Simulation summary

MS-B86bl run on IrCo2PtAl4 (space group R-3m) (remark: doubtful: it includes the strain energy of another functional's geometry) finished: formation energy = -0.9 eV per atom
HSE06 run on Ga5Ir2 (space group C2/c) finished: formation energy = -0.5 eV per atom
PBEsol run on In7CdBa2 (space group P-4m2) finished: formation energy = -0.4 eV per atom
PBEsol run on Ba2PbBi2 (space group Cmc21) finished: formation energy = -0.7 eV per atom
BEEF-vdW run on Hf2SSeTe2 (space group Pmm2) finished: formation energy = -0.9 eV per atom
PET-OMat-S (machine-learned potential) run on Pt3V (space group Pmmn) finished: formation energy = -0.5 eV per atom; vs experiment: Pt3V (I4/mmm): formation enthalpy -110 kJ/mol (direct synthesis calorimetry at 1473 K)
SevenNet-0 (machine-learned potential) run on BiBaSbO6 (space group P312) finished: formation energy = -1.7 eV per atom
MS1 run on Nb3Co2PdSi3 (space group P3m1) (remark: doubtful: it includes the strain energy of another functional's geometry) finished: formation energy = -0.2 eV per atom
HSE06 run on PtTaS3Se (space group P3m1) (remark: doubtful: it includes the strain energy of another functional's geometry) finished: formation energy = -0.7 eV per atom
rev-vdW-DF2 run on MoTi4N5 (space group I4/mmm) (remark: doubtful: it includes the strain energy of another functional's geometry) finished: formation energy = -1.7 eV per atom
PET-OMat-S (machine-learned potential) run on In4Ni5Mn (space group P4/mmm) finished: formation energy = -0.1 eV per atom
PBEsol run on VMo2Si2C5 (space group P3m1) finished: formation energy = 0.2 eV per atom
SevenNet-l3i5 (machine-learned potential) run on LaBi2 (space group Pnma) finished: formation energy = -0.8 eV per atom
LDA run on C8H6Cl2N2 (space group Pca21) (remark: doubtful: it includes the strain energy of another functional's geometry) finished: formation energy = -0.2 eV per atom
r²SCAN run on AgSrTeF (space group P4/nmm) finished: formation energy = -2.2 eV per atom
HSE06 run on AgHfSi2 (space group P4/nmm) finished: formation energy = -0.3 eV per atom
PET-OMAD-S+D3(BJ) (machine-learned potential) run on Zn8SSe2Te5 (space group Pmm2) finished: formation energy = -0.4 eV per atom
PET-OMat-S (machine-learned potential) run on Sr2Cu2TiSe5 (space group C2/m) finished: formation energy = -1.2 eV per atom
r²SCAN run on In6NP3As2 (space group Pm) finished: formation energy = -0.3 eV per atom
MACE-MPA-0 (machine-learned potential) run on Zn2Ru4HfGe (space group P4/mmm) finished: formation energy = -0.3 eV per atom
RPA@r2SCAN run on CdAgPS4 (space group I-4) finished: formation energy = -0.5 eV per atom
r2SCAN+SOC run on CI3F3Si (space group C2/m) (remark: doubtful: it includes the strain energy of another functional's geometry) finished: formation energy = -1.2 eV per atom
PBEsol run on NiRh5 (space group P-3m1) finished: formation energy = 0.0 eV per atom
MACE-MPA-0 (machine-learned potential) run on Ta3Ni2Pt3Co (space group Imm2) finished: formation energy = 0.0 eV per atom